{"formula": "GaAlTe3", "sg": "Cc", "xc": "r2SCAN", "formation energy [eV per atom]": -0.5}
{"formula": "Ag₂Se", "sg": "Pnma", "xc": "HSE06", "formation energy [eV per atom]": -0.1, "measured": "Ag2Se (P212121): formation enthalpy = -38 kJ/mol (298 K)"}
{"formula": "HgGe₂Sb₂", "sg": "R3̄m", "xc": "r²SCAN+rVV10", "formation energy [eV per atom]": 0.2}
{"formula": "SnZrO₄", "sg": "P2/c", "xc": "r2SCAN", "formation energy [eV per atom]": -2.8}
{"formula": "Fe3Ga2(PO4)4", "sg": "P-1", "xc": "r²SCAN+U", "formation energy [eV per atom]": -2.3}
{"formula": "MgGd₃O", "sg": "Pm3̄m", "xc": "r2SCAN", "formation energy [eV per atom]": -1.3}
{"formula": "L21 SnTiCo₂", "xc": "r2SCAN", "formation energy [eV per atom]": -0.4, "measured": "formation enthalpy = -154 kJ/mol (powder, 298 K, high-temperature direct synthesis calorimetry)"}
{"formula": "Rb₂BaC₂O₆", "sg": "R3̄m", "xc": "r²SCAN+rVV10", "formation energy [eV per atom]": -2.2}
{"formula": "V2MoRu", "sg": "F-43m", "xc": "r2SCAN", "formation energy [eV per atom]": -0.2}
{"formula": "As₈Te₃", "sg": "R3̄m", "xc": "r²SCAN+D4", "formation energy [eV per atom]": 0.0}
{"formula": "CsRb2LuTe3", "sg": "C2/m", "xc": "HSEsol", "formation energy [eV per atom]": -1.3}
{"formula": "MoTaB₂", "sg": "Amm2", "xc": "r2SCAN", "formation energy [eV per atom]": -0.7}
{"formula": "Cd₃Te₂S", "sg": "Imm2", "xc": "r²SCAN+rVV10", "formation energy [eV per atom]": -0.6}
{"formula": "In₄ScLa₃", "sg": "P4/mmm", "xc": "r2SCAN", "formation energy [eV per atom]": -0.6}
{"formula": "Bi₂Ge₃O₉", "sg": "P6₃/m", "xc": "HSE06+D3", "formation energy [eV per atom]": -1.6}
{"formula": "Be₄IrV", "sg": "P6₃mc", "xc": "r2SCAN", "formation energy [eV per atom]": -0.5}
{"formula": "PbMgPr", "sg": "I4/mmm", "xc": "r2SCAN", "formation energy [eV per atom]": -0.6}
{"formula": "Rh₅Zr₃", "sg": "Cmcm", "xc": "r2SCAN", "formation energy [eV per atom]": -0.9}
{"formula": "OsNiLa", "sg": "Imma", "xc": "r2SCAN", "formation energy [eV per atom]": -0.2}
{"formula": "Co₂LaB₂", "sg": "I4/mmm", "xc": "r2SCAN", "formation energy [eV per atom]": -0.4}
{"formula": "Zn3BeS4", "sg": "I-42m", "xc": "r²SCAN+rVV10", "formation energy [eV per atom]": -1.0}
{"formula": "Cu2SnSe2S", "sg": "Cc", "xc": "r2SCAN", "formation energy [eV per atom]": -0.4}
{"formula": "TaTi₂C₃", "sg": "Pnma", "xc": "r2SCAN", "formation energy [eV per atom]": -0.9}
{"formula": "MoBiAsO₆", "sg": "C2", "xc": "HSE06", "formation energy [eV per atom]": -1.5}
{"formula": "Zr₂Sc₃Si₃", "sg": "P6₃/mcm", "xc": "r2SCAN", "formation energy [eV per atom]": -0.8}
{"formula": "ReTa₃", "sg": "Fm3̄m", "xc": "r2SCAN", "formation energy [eV per atom]": -0.2}
{"formula": "SnZnN₂", "sg": "P3m1", "xc": "HSE06", "formation energy [eV per atom]": 0.2}
{"formula": "Pb₃Sc", "sg": "Pm3̄m", "xc": "r2SCAN", "formation energy [eV per atom]": -0.2}
{"formula": "ZnCu₂SiTe₂S₂", "sg": "C2", "xc": "r²SCAN+rVV10", "formation energy [eV per atom]": -0.4}
{"formula": "K5Bi2As2", "sg": "C2/m", "xc": "r²SCAN+rVV10", "formation energy [eV per atom]": -0.5}
{"formula": "L12 Ni₃Si", "xc": "r2SCAN", "formation energy [eV per atom]": -0.4, "measured": "formation enthalpy = -149 kJ/mol (298 K)"}
{"formula": "cubic perovskite ZrSrO₃", "xc": "PBE0", "formation energy [eV per atom]": -3.4, "measured": "ZrSrO3 (Pnma): formation enthalpy = -1767.3 kJ/mol (298 K)"}